Calculated properties

crystal & space group & case & functional & remark & result & experiment \\
\hline
GeZrCSn & P3m1, no. 156 & - & LDA & - & D(E) averaged from about 0.2 eV below to about 0.2 eV above EF 0.533 states/eV per atom; mean Fermi velocity ⟨vF⟩ 3.563 10⁵ m/s & - \\
BiSbTe₃ & - & two-dimensional (2D) nanosheet & r²SCAN & - & ionization potential 5.36 eV & - \\
LaHgAl₃ & I4mm, no. 107 & - & RPBE & doubtful & D(E) averaged from about 0.2 eV below to about 0.2 eV above EF 0.386 states/eV per atom & - \\
Zr₂Ge₂SeO & P4mm, no. 99 & fixed Zr₂Ge₂SO cell & PBEsol & - & calculated energy band gap 0.00 eV & - \\
AuAg₃In & R3m, no. 160 & - & PET-OMAD-S (machine-learned potential) & - & GH 30.23 GPa; Young's modulus (Voigt–Reuss–Hill average) 82.92 GPa; C11 139.7 GPa; C12 96.15 GPa; C13 84.26 GPa; C33 159.7 GPa & - \\
cubic zinc selenide & - & - & HSE06 & - & calculated energy band gap 2.44 eV & band gap 2.7 eV (p-type) \\
ordered W₀.₅Mo₀.₅N & Pmm2, no. 25 & +3% (010) biaxial strain & PET-OMat-S (machine-learned potential) & - & average volume per atom 10.6 Å3/atom & - \\
HfSnGe₃SiN₈ & Pm, no. 6 & - & PBE & - & average volume per atom 13.7 Å3/atom & - \\
ordered W₀.₅Mo₀.₅Se₂ & P-3m1, no. 164 & +3% (0001) biaxial strain & TASK & - & calculated energy band gap 0.67 eV & W0.5Mo0.5Se2 (monolayer, P63/mmc): optical gap 1.57 eV (monolayer, 300 K, photoluminescence) \\
PdAuSn₈ & C222, no. 21 & - & PET-OMat-S (machine-learned potential) & - & formation energy from the elements -0.17 eV atom⁻¹ & - \\
Ni₂PdCuSn₄ & P2/m, no. 10 & - & PBE & doubtful: it includes the strain energy of another functional's geometry & formation energy from the elements -0.25 eV atom⁻¹ & - \\
Ni3Cu3Sb2 & Pmm2 & - & PBEsol & - & D(E) averaged from about 0.2 eV below to about 0.2 eV above EF 0.523 states/eV per atom & - \\
NaGaSeTe & R3m & on the lattice of InGaSeTe & PBE+D3(BJ) & - & D(E) averaged from about 0.2 eV below to about 0.2 eV above EF 0.715 states/eV per atom; mean Fermi velocity ⟨vF⟩ 2.409 10⁵ m/s & - \\
fluorite-type CoSi2 & Fm-3m & at 10 GPa & LDA & without LO-TO splitting & highest-frequency Γ mode without LO–TO splitting 379 cm^-1 & - \\
LiVNBr & P-6m2, no. 187 & - & PBE+D3(BJ) & - & formation energy from the elements -0.67 eV atom⁻¹ & - \\
L10 NiPt & - & - & r²SCAN & - & total magnetic moment per atom 0.64 μ_B/atom & NiPt (disordered, Fm-3m): saturation moment per atom 0.25 μB (disordered, vibrating sample magnetometer) \\